Computed values

According to r2SCAN meta-GGA, titanium on the bismuth site in AgBiSTe [No. 129] (1 out of 8) has a unit-cell parameter a of 4.553 Å, a c of 9.773 Å, an average nearest-neighbor distance at the 4-coordinate dopant site of 2.471 Å and a volume change per atom of -2.036 %.
At the SevenNet-0 (machine-learned potential) level, the neutral oxygen interstitial in Cs2PbPdCl6 [No. 225] (relative to the pure elements, supercell of 40 atoms) shows a defect formation enthalpy ΔHf of 0.82 eV.
At the DFT (PBEsol) level, Zr2Ti2SiGe3Te4 [No. 42] (remark: doubtful: the cell and its end members may not have kept one structure) shows a ΔE_mix vs. P4mm ZrTiGe2Te2 and P4mm ZrTiSi2Te2 of 7.026 meV atom⁻¹.
At the r2SCAN meta-GGA level, L10 NiFe [P4/mmm] shows a density of states within about 0.4 eV of the Fermi energy of 0.636 states/eV per atom, a DOS spin polarization near EF of -55.87 % and a highest spin moment of any atom of 2.913 μ_B. In experiments on Fe0.5Ni0.5 (alloy, Fm-3m), the ordered moment is 2.6 μB (for Fe, neutron diffraction and magnetometry).
According to HSE06 hybrid DFT, the (001) surface of YCo4Sn6 [I-42m] (13.9 Å film) has a work function of 4.91 eV.
According to HSE06 hybrid DFT, the PdNi2Sn4 (110) surface [No. 12] (thickness t = 11.6 Å) has a work function of 4.49 eV.
At the HISS level, AgZn2GaO4 [I-42m] shows a calculated Eg^dir of 2.786 eV.
At the DFT (PBEsol) level, the (10-10) surface of RhB [P63/mmc] (5.8 Å film) shows a surface formation energy of 2.76 J/m2.
At the optB88-vdW level, Au substituting for Cu in YCu4Al2 [I4/mmm] (1 in 16) shows a density of states within about 0.4 eV of the Fermi energy of 0.363 states/eV per atom.
At the r²SCAN+SOC level, a neutral barium-on-magnesium antisite in BaMgGa3 [No. 119] (25-atom simulation cell) shows a density of states within about 0.4 eV of the Fermi energy of 0.366 states/eV per atom.
According to r2SCAN meta-GGA, As substituting for O (site 4 of 4) in La3InO6 [Cmc21] (1 in 24) has a total magnetization of the cell of 1 μ_B and a highest spin moment of any atom of 0.456 μ_B.
At the DD-RSH-CAM level, a neutral vacant sulfur site (site 2 of 4) in Zn6S4SeTe [No. 8] (36-atom simulation cell) shows a calculated widest band gap in the vicinity of the Fermi level of 2.700 eV and a calculated HOMO-LUMO gap of 2.700 eV.
At the r2SCAN meta-GGA level, antimony on the tin site in La3RhAl3Sn2 [No. 157] (1 out of 6) shows a density of states within about 0.4 eV of the Fermi energy of 0.452 states/eV per atom.
At the DFT (PBEsol) level, the SrCuO6I (11-20) surface [No. 149] (thickness t = 5.1 Å) shows an ionization potential of 6.13 eV.
According to r2SCAN meta-GGA, CoRh3Pt2Al8 [No. 8] has a density of states within about 0.4 eV of the Fermi energy of 0.305 states/eV per atom and a ΔE_mix vs. R-3m Co2PtAl4 and R-3m Rh2PtAl4 of 3.510 meV atom⁻¹.
According to SevenNet-l3i5 (machine-learned potential), BaCrS3 [No. 194] has a lowest zone-centre optic mode frequency (negative when imaginary) of -35.70 cm-1.
According to MACE-MPA-0 (machine-learned potential), TiCrP8 [No. 5] has a shear sound speed (polycrystalline) of 3.705 km s⁻¹ and a Debye temperature from elastic constants of 489.9 K.
At the HSEsol level, CuInHfO4 [Pmc21] shows a density of states within about 0.4 eV of the Fermi energy of 0.117 states/eV per atom.
At the r2SCAN meta-GGA level, the PtGaSi (100) surface [No. 129] (thickness t = 10.3 Å) shows a work function of 4.77 eV.
According to DFT-LDA, a neutral zirconium-on-aluminum antisite in L12 zirconium trialuminide [No. 221] (32-atom simulation cell) has a density of states within about 0.4 eV of the Fermi energy of 0.424 states/eV per atom.
According to r2SCAN meta-GGA, BaYb2NiO5 [No. 71] (remark: doubtful) has an average volume per atom of 13.2 Å^3/atom. Experiment gives it a volume of 13.11 Å³/atom (diffraction).
According to PBEsol+DMFT, S substituting for F in TlMnAlF6 [P312] (1 in 18) has a largest persistent d-electron local moment in the paramagnet of 4.920 μ_B and a max. d-shell μ_inst of 4.928 μ_B.
According to HSE03, Ag2ZnIn [No. 139] has a density of states within about 0.4 eV of the Fermi energy of 0.259 states/eV per atom.
At the DFT (PBEsol) level, hafnium on the titanium site (site 2 of 3) in Ti5Ru6Zn [No. 12] (1 out of 10) shows a density of states within about 0.4 eV of the Fermi energy of 0.515 states/eV per atom.
At the r2SCAN meta-GGA level, a neutral vacant sulfur site (site 2 of 6) in Ti2Sn3S6Se4 [No. 156] (relative to the pure elements, supercell of 45 atoms) (remark: doubtful: it includes the strain energy of another functional's geometry) shows a defect formation enthalpy ΔHf of 1.96 eV.
At the DFT (PBEsol) level, Pd2P [Fm-3m] shows a density of states within about 0.4 eV of the Fermi energy of 0.677 states/eV per atom.
According to DFT (PBEsol), Ta5Si [No. 65] has an E_form of -0.15 eV atom⁻¹. In the lab, Ta5Si (phase not stated) shows a formation enthalpy of -135 kJ/mol (298 K).
According to HSE06 hybrid DFT, a (10-10) thin film of K2AlF6 (film thickness ~10 Å, plane indexed on the ordered lattice, Cs replacing the outermost K atoms) has a density of states within about 0.2 eV of the Fermi energy of 0.574 states/eV per atom.
According to SOGGA, the LaYAg2 (110) surface [No. 225] (thickness t = 7.8 Å) (remark: doubtful: it includes the strain energy of another functional's geometry) has a surface formation energy of 1.02 J/m2.
According to DFT (PBEsol), nickel on the lithium site in a sheet of LiH2N (doped with 12.5% nickel) (remark: doubtful: the cells may differ in a second way, such as a distortion that only some of them made, so their differences needn't come from the stated change) has an ionization potential of 3.08 eV.
According to DFT (PBEsol), the NaNpCO5 (100) surface [No. 31] (thickness t = 4.9 Å) has a calculated bandgap of 0.31 eV.
According to OFR2, MgIn2 [No. 189] (remark: doubtful) has a density of states within about 0.2 eV of the Fermi energy of 0.477 states/eV per atom.